Computed values

Q: What does optB86b-vdW give for MnC2N2SeS (space group Cm, No. 8) (remark: not the ground state)?
A: The mean electron mass is 1.28 m_e.

Task: estimate the PET-OMat-S (machine-learned potential) result for VTa2C3 (space group P4/nmm, No. 129).
Answer: bulk modulus 305 GPa

Q: What does PBEsol give for Ba2HFI2 (space group P-4m2, No. 115) (remark: doubtful)?
A: The hole mass (harmonic mean over directions) is 1.994 m_e.

Task: estimate the r2SCAN result for BeBa3N2O (space group P4/mmm, No. 123).
Answer: energy of formation -1.44 eV/atom

Task: estimate the r2SCAN result for TiPt6Pd (space group P4/mmm) (at 5 GPa).
Answer: volume 14.8 Å³/atom

Task: estimate the PBEsol result for Mg2CdZn2S5 (space group I-4m2).
Answer: calculated smallest direct gap 2.186 eV

Task: estimate the HSE06 result for KNaPH (space group P3m1).
Answer: mean electron mass 0.29 m_e

Q: What does MS1 give for IrW (space group P4/nmm, No. 129)?
A: The density of states within about 0.2 eV of the Fermi level is 0.653 states/eV per atom.

Q: What does PBEsol give for Pt5Ge (space group C2/m, No. 12)?
A: The bulk modulus is 247 GPa.

Q: What does r2SCAN give for Ir5Pt3 (space group P4/mmm) (on the lattice of Ir5Rh3) (remark: without LO-TO splitting)?
A: The top optical phonon is 218 cm-1.

Task: estimate the LAK result for dhcp palladium (space group P6_3/mmc, No. 194) (-1.6% [11-20] uniaxial strain).
Answer: volume 16.3 Å³/atom
Measurements on unstrained Pd (Fm-3m) find a volume of 14.71 Å³/atom (diffraction).

Q: What does LAK give for Sr3MgO (space group Pm-3m)?
A: The energy of formation is -1.18 eV/atom.

Task: estimate the r2SCAN+D3(BJ) result for RuBe2H6 (space group Fm-3m, No. 225).
Answer: energy of formation 0.12 eV/atom

Q: What does SCAN+rVV10 give for CdAu2SiSe2Te2 (space group C2, No. 5)?
A: The calculated band gap is 0.84 eV.

Q: What does r2SCAN give for HgBaSe2 (space group Amm2, No. 38) (+1% [100] uniaxial strain)?
A: The lowest optical phonon at the zone centre (negative if imaginary) is 24.23 cm⁻¹, the mean electronic relative permittivity is 6.726 and the long-wavelength refractive index (mean over directions) is 2.593.

Q: What does r2SCAN give for arsenopyrite iron sulfarsenide (at 4.5 gigapascals)?
A: The lattice constant a is 5.645 Å, the lattice constant b is 5.594 Å, the lattice constant c is 5.665 Å, the density is 6.514 g/cm³, the mean distance to the nearest neighbour is 2.225 Å and the shortest distance from Fe to its first shell of neighbours is 2.163 Å.
Experimentally, FeAsS (P21/c) has a = 5.761, b = 5.684, c = 5.767 Å (single crystal, 298 K, single-crystal X-ray diffraction, on the paper's own axes). Experimentally, FeAsS (arsenopyrite, P21/c) at ambient pressure has a density of 6.1 g/cm³ (298 K).

Q: What does r2SCAN give for Hf3Ba4O10 (space group I4/mmm, No. 139) (at 4 gigapascals) (remark: without LO-TO splitting)?
A: The top optical phonon is 736 cm-1.

Task: estimate the HSE06 result for Ga2B4As3Bi3 (space group P3m1, No. 156) (lattice fixed to that of Ga2B4As3Sb3).
Answer: calculated band gap 0.42 eV

Q: What does evGW0@PBEsol give for Li2RbCsSe2 (space group P4mm, No. 99)?
A: The calculated band gap is 3.90 eV.

Q: What does HSE06 give for VTiC (space group P2_1/m, No. 11)?
A: The lowest optical phonon at the zone centre (negative if imaginary) is 202.4 cm⁻¹.

Task: estimate the PBEsol result for Sc3AsS2 (space group P-3m1).
Answer: elastic constant C33 158.4 GPa, elastic constant C44 84.37 GPa, Drude plasma energy (mean over directions) 4.911 eV, Drude plasma energy (in the basal plane) 5.155 eV, Drude plasma energy (along c) 4.383 eV and resistivity times mean free path, ρλ (mean over directions) 13.20 10⁻¹⁶ Ω m²

Q: What does r2SCAN give for NiAs-type BaO (space group P63/mmc) (+2% biaxial strain in the (10-10) plane)?
A: The lattice constant c is 6.748 Å, the density is 6.065 g/cm³, the mean distance to the nearest neighbour is 2.728 Å, the shortest distance from O to its first shell of neighbours is 2.728 Å, the longest distance from O to its first shell of neighbours is 2.781 Å and the strain normal to the (10-10) plane is -1.708 %.
Measurements on unstrained BaO (rock salt, Fm-3m) find a density of 5.992 g/cm³ (298 K, X-ray density).

Task: estimate the HSE06 result for Al2Co2Ti (space group I4/mmm, No. 139) (at 6 gigapascals) (remark: doubtful: it relaxed to a cell whose proportions differ from the given one's by over 8%).
Answer: density of states within about 0.2 eV of the Fermi level 0.435 states/eV per atom, spin polarisation near the Fermi level -20.60 % and largest spin moment on one atom 1.825 μB

Q: What does HSE06 give for InNi5P (space group P4/mmm, No. 123) (remark: doubtful: it includes the strain energy of another functional's geometry)?
A: The energy of formation is -0.37 eV/atom.